We ran PBEsol+D3 on a sheet of SbBiSeTe2 (two layers, parallel, Te over Se) and found that its bilayer binding energy is 0.465 J m-2.
When a freestanding sheet of cobalt(II) chloride (CoCl2) (two monolayers in the same orientation, chlorine above chlorine) is calculated with DFT (LDA), the highest spin moment of any atom is 2.403 Bohr magnetons.
When a sheet of TaSSe (two layers, turned 180°, Se over S) is calculated with PBE+D3(BJ), the near-Fermi-level density of states (DOS, window half-width ≈ 0.2 eV) is 0.795 states/eV per atom and the bilayer binding energy is 0.378 J m-2.
When a sheet of Sb2Se2Te (two layers, parallel, Se over Se) is calculated with r²SCAN+D3(BJ), the unit-cell parameter a is 4.093 Å, the average nearest-neighbor distance is 2.869 Å, the geometric thickness (center to center of the outermost atoms) is 17.93 Å and the centre-to-centre interlayer spacing is 10.79 Å.
When TiCrNi2Sb2 [R3m, no. 160] is calculated with SevenNet-l3i5 (machine-learned potential), the cell volume per atom is 17.4 Å³ per atom.
We ran HSE06@PBE on In2Al2SbAsP2 [Pmm2, no. 25] (superlattice, 1/1 stacking) and found that its theoretical electronic band gap is 1.05 eV.
We ran HSE06@PBE on a freestanding sheet of InGaSeTe and found that its theoretical lowest direct band-gap energy E_dir is 2.419 eV.
We ran DFT-PBE on CsKNa2Au4 [Pmmm, no. 47] (superlattice, 1/1 stacking) and found that its near-Fermi-level density of states (DOS, window half-width ≈ 0.4 eV) is 0.144 states/eV per atom, its shear modulus (VRH average) is 10.05 GPa and its VRH-averaged elastic modulus E is 25.51 GPa.
We ran PET-OMAD-S (machine-learned potential) on K2AgAs [Cmcm, no. 63] and found that its cell volume per atom is 28.9 Å³ per atom. In the lab, K2AgAs (C2221) shows a volume of 29.86 Å³/atom (diffraction).
We ran DFT-PBEsol on Fe2Co2NiPt [P4mm, no. 99] (superlattice, 1/1 stacking) and found that its near-Fermi-level density of states (DOS, window half-width ≈ 0.4 eV) is 1.182 states/eV per atom, its spin polarisation of the electronic states near the Fermi level is -51.94 % and its highest spin moment of any atom is 2.610 Bohr magnetons.
When Al3Ga3P2As2Sb2 [Pm, no. 6] (superlattice, 1/1 stacking) is calculated with PET-OMAD-S (machine-learned potential), the heat of formation is -0.27 eV/atom.
When TiReS2Se2 [P3m1] is calculated with rev-vdW-DF2, the theoretical density is 6.445 g/cm^3, the average nearest-neighbor distance is 2.459 Å, the unit-cell parameter a is 3.350 Å, the length of lattice vector c is 12.09 Å and the mean bond length at the Se site for 3-fold coordination is 2.549 Å.
When Na6BiP [P-6m2, no. 187] (superlattice, 1/1 stacking) is calculated with r²SCAN+D3(BJ) (remark: doubtful: it includes the strain energy of another functional's geometry), the heat of formation is -0.48 eV/atom.
When Ag2Cu4SnAu [P3m1] (1 + 1 superlattice) is calculated with LAK, the theoretical electronic band gap is 0.00 eV.
We ran PET-OMAD-S (machine-learned potential) on BaSrPt2As2 [P-3m1, no. 164] (superlattice, 1/1 stacking) and found that its heat of formation is -0.96 eV/atom.
When Sn4S2SeTe [Pm, no. 6] is calculated with B3PW91, the theoretical electronic band gap is 1.18 eV.